- RbNaMgTe2 in I-4m2: HSE06 computed E$_{gap}$ 2.63 eV
- CuZnP$_2$O$_7$ in P2$_1$/c: HSE06 computed E$_{gap}$ 4.20 eV
- ordered AgIn$_{0.5}$Al$_{0.5}$ in P4/mmm: r2SCAN computed E$_{gap}$ 0.00 eV
- Rb3PaU2O9 in P-3m1: HSE06 computed E$_{gap}$ 3.88 eV
- Co$_2$FeF$_6$ in P4$_2$/mnm: HSE06 computed E$_{gap}$ 3.54 eV
- C$_{10}$H$_{16}$N$_4$O$_7$Zn in P$\bar{1}$: HSE06 computed E$_{gap}$ 4.69 eV
- Rb$_2$Al(IO$_3$)$_6$ in R$\bar{3}$: HSE06 computed E$_{gap}$ 0.00 eV
- yttrium palladium bismuthide in P6$_3$mc: HSE06 computed E$_{gap}$ 0.00 eV; vs experimental value: YPdBi (F-43m): band gap = 0.1 eV (4.6 K, scanning tunnelling spectroscopy)
- Na$_2$MnCl$_4$ in Cmmm: r²SCAN+U+rVV10 computed E$_{gap}$ 4.37 eV
- Li2UN2 in P-3m1: HSE06 computed E$_{gap}$ 1.62 eV
- Cs2SnI4 in I4/mmm: HSE06 computed E$_{gap}$ 1.17 eV
- calcium manganate in P6$_3$22: HSE06 computed E$_{gap}$ 4.12 eV; vs experimental value: CaMnO3 (Pnma): optical gap = 1.55 eV (at room temperature, from the onset of optical conductivity)
- BaCu$_2$S$_2$ in Fddd: HSE06 computed E$_{gap}$ 2.07 eV; vs experimental value: BaCu2S2 (phase not stated): band gap = 2.3 eV
- SrSeO3 in P21/c: HSE06 computed E$_{gap}$ 5.89 eV
- Cu2ZnGeTe2S2 in Fmm2: HSE06 computed E$_{gap}$ 0.44 eV
- Sc$_3$GaB$_4$ in Pmmm: r2SCAN computed E$_{gap}$ 0.00 eV
- Cs$_3$Sr(BO$_3$)$_2$ in P$\bar{3}$m1: HSE06 computed E$_{gap}$ 0.00 eV
- NaRaY(BO3)2 in R-3: r2SCAN computed E$_{gap}$ 4.20 eV
- RbNaPtF$_6$ in P312: HSE06 computed E$_{gap}$ 5.11 eV
- Ce$_5$C$_2$Cl$_9$ in P$\bar{1}$: HSE06 computed E$_{gap}$ 2.43 eV
- K3CuH4 in Pmmn: HSE06 computed E$_{gap}$ 3.43 eV
- C$_{12}$H$_{36}$Cl$_3$CrO$_6$S$_6$ in R$\bar{3}$: HSE06 computed E$_{gap}$ 4.78 eV
- ZrNiPdSn in F$\bar{4}$3m: HSE06 computed E$_{gap}$ 0.00 eV
- AgScSeS in R3m: HSE06 computed E$_{gap}$ 1.94 eV
- C$_{28}$H$_{34}$N$_8$O$_8$S$_2$ in P$\bar{1}$: HSE06 computed E$_{gap}$ 3.30 eV
- HfTi$_4$N in C2/c: r2SCAN computed E$_{gap}$ 0.00 eV
- Mn4CuGaC2 in P-6m2: r2SCAN computed E$_{gap}$ 0.00 eV
- Ba$_2$Al$_6$O$_{11}$ in Pnnm: HSE06 computed E$_{gap}$ 5.97 eV
- BaYbFe4O7 in P21: HSE06 computed E$_{gap}$ 2.15 eV
- Ag$_2$CdGeTe$_2$Se$_2$ in C2: HSE06 computed E$_{gap}$ 0.80 eV
- Sc4CoNi2Au in R-3m: r2SCAN computed E$_{gap}$ 0.00 eV
- Na3AsBr6 in P21/c: r²SCAN+rVV10 computed E$_{gap}$ 3.18 eV